G0W0@r2SCAN (with r2SCAN's spin-orbit coupling added) run on Pb2MoO4(SO4) (I-4) finished: theoretical spin-orbit-corrected G0W0 minimum direct gap = 4.78 eV, lowest direct bandgap relative to the fundamental bandgap (one-shot GW with spin-orbit interaction) = 0.02 eV
r²SCAN run on CoIrSi (Pnma) finished: ΔE_f = -0.43 eV atom⁻¹
r²SCAN run on CsTiTa2S6 (P6_3/mcm) finished: ΔE_f = -1.41 eV atom⁻¹
HSE06 run on MgF2 (Pnma) finished: theoretical minimum direct energy gap = 9.23 eV [experimental value: MgF2 (P42/mnm): band gap = 12.4 eV (reflectance)]
PBEsol run on RbNi6In3Sb2 (P-3m1) finished: ΔE_f = -0.18 eV atom⁻¹
r²SCAN run on Ti2CN (P4/nmm), (1 1 0) facet, slab: large finished: r2SCAN-calculated hydrogen adsorption energy ΔE_H = 0.02 eV
r²SCAN run on Li2GdScNb20O32 (P1) (remark: the magnetic order is undecided) finished: magnetic moment = 0.12 μ_B/atom
PBE0 run on ScAlO3 perovskite (Pnma) finished: magnetic moment = 0.00 μ_B/atom
r2SCAN+D4 run on beta-GaSe (P6_3/mmc), neutral V_{Se} center, Se-rich finished: E_f = 3.23 eV
r²SCAN run on BaMg2Bi2 (P-3m1), (01-12) facet finished: surface energy per unit area = 0.51 J m⁻²
r2SCANh run on Zn18Ga3Al20As19S20 (Cm) finished: magnetic moment = 0.00 μ_B/atom
HSE06 run on BiW2Se3SBr2Cl (P-1) finished: theoretical bandgap energy = 1.59 eV
r2SCANh run on Tl2TiO3 (Cmcm) finished: theoretical minimum direct energy gap = 3.29 eV, theoretical SOC-corrected band gap = 2.66 eV, calculated density = 8.25 g/cm3, energy relative to the most stable decomposition products = 85 meV per atom
HSE06 run on GdMgAlO4 (Pnma) finished: theoretical bandgap energy = 5.10 eV
r²SCAN run on Mo2GaB2 (Pmmn) finished: shear modulus = 164 GPa, Young's modulus = 405 GPa
r²SCAN run on Nb2AgC (P-3m1) finished: V/N = 15.2 Å^3/atom
r²SCAN run on Nb4W2AgBi (Cmcm) finished: ΔE_f = 0.09 eV atom⁻¹
r²SCAN run on Th8C4O (P3m1) finished: calculated density = 10.31 g/cm3, cohesive energy = 6.92 eV atom⁻¹, total DOS at the Fermi energy = 0.568 per eV per atom
r²SCAN run on Lu6Nb3C8 (P1), H_{i} center finished: interstitial hydrogen binding energy = 1.16 eV, relaxation volume of one H interstitial = -1.0 Å^3, net cell magnetic moment change ΔM for one added H atom = -0.85 μB
r2SCANh run on corundum-type Mg4Ta2O9 (P-3c1) finished: magnetic moment = 0.00 μ_B/atom
HSEsol run on FeGe16Si6O44(PO4) (C2) (remark: the magnetic order is undecided) finished: magnetic moment = 0.07 μ_B/atom
r²SCAN run on ScSbO3 (R3m) finished: separation between the STH level and the top of the valence band = 1.90 eV, hole self-trapping energy = 0.46 eV
the study of doping limits (r2SCAN, against HSE06's band edges) run on TlGaSe2-type TlInS2 finished: n-type doping limit below the CBM = 0.40 eV
r²SCAN run on CaTiTeO6 (P2_1) finished: magnetic moment = 0.00 μ_B/atom
r²SCAN run on InHfS2 (R3m), (0001) facet (remark: perhaps lowered by a distortion) finished: surface energy per unit area = 0.17 J m⁻²
HSE06 run on KSr2Y2Ge2O8(AsO4) (I41/acd) finished: ΔE_f = -2.56 eV atom⁻¹
r²SCAN run on Sc6B8NF (R3m) finished: ΔE_f = -1.26 eV atom⁻¹
HSE06 run on Ag2Mg29GeO32 (Cmmm) finished: theoretical bandgap energy = 3.52 eV
r²SCAN run on LiCaAlN2 (P2/m), (1 0 1) facet (remark: may be polar) finished: surface energy per unit area = 1.49 J m⁻²
r²SCAN run on GaGeSe (R-3m), (0001) facet finished: VBM depth below vacuum = 5.18 eV
r2SCAN+rVV10 run on Bi3In3Se8 (R-3m) finished: ΔE_f = -0.46 eV atom⁻¹
r2SCAN+rVV10 run on Rb2Pt2In (Immm) finished: ΔE_f = -0.25 eV atom⁻¹